When rhombohedral LiHNb$_{2}$O$_{6}$ [R3] is calculated with r²SCAN, the atomic volume is 9.7 Å^3/atom.
When tetragonal La$_{3}$Ti$_{2}$N$_{3}$O$_{4}$ [I-4m2] (pressurized to 8 GPa) is calculated with GGA-PBEsol, the atomic volume is 12.5 Å^3/atom.
We ran PET-OMat-S (machine-learned potential) on cubic AlIn$_{3}$P$_{4}$ [P-43m] (under uniaxial strain of -1% in the [110] direction) and found that its atomic volume is 24.7 Å^3/atom.
When K4Na4SiGe3As8 [C2] (-3.6% biaxial strain in the (001) plane) is calculated with GGA-PBE, the atomic volume is 27.9 Å^3/atom.
When hexagonal ScTaNO [P-6m2] is calculated with MACE-MPA-0 (machine-learned potential), the atomic volume is 10.8 Å^3/atom.
We ran rVV10 on trigonal InGa$_{3}$Te$_{4}$ [P3m1] and found that its atomic volume is 32.9 Å^3/atom.
We ran GGA-PBE on CsKPdF6 [F-43m] and found that its atomic volume is 20.1 Å^3/atom.
We ran GGA-PBE on Nb4CN3 [Pm] (-1% biaxial strain in the (100) plane) and found that its atomic volume is 11.9 Å^3/atom.
We ran optB88-vdW on trigonal ZnGe$_{2}$SnO$_{5}$ [P3m1] and found that its atomic volume is 14.9 Å^3/atom.
We ran LDA on hexagonal GaTe [P6$_{3}$/mmc] and found that its atomic volume is 29.3 Å^3/atom. Experimentally, GaTe (C2/m) has a volume of 29.94 Å³/atom (diffraction).
When cubic ReO$_{3}$ is calculated with MACE-MPA-0 (machine-learned potential), the atomic volume is 13.6 Å^3/atom. Measurements on ReO3 (Pm-3m) find a volume of 13.02 Å³/atom (diffraction).
When orthorhombic YHf$_{2}$Ta [Pmm2] (biaxial ε$_{∥}$ = -2.4%, (001) plane) is calculated with GGA-PBE, the atomic volume is 22.5 Å^3/atom.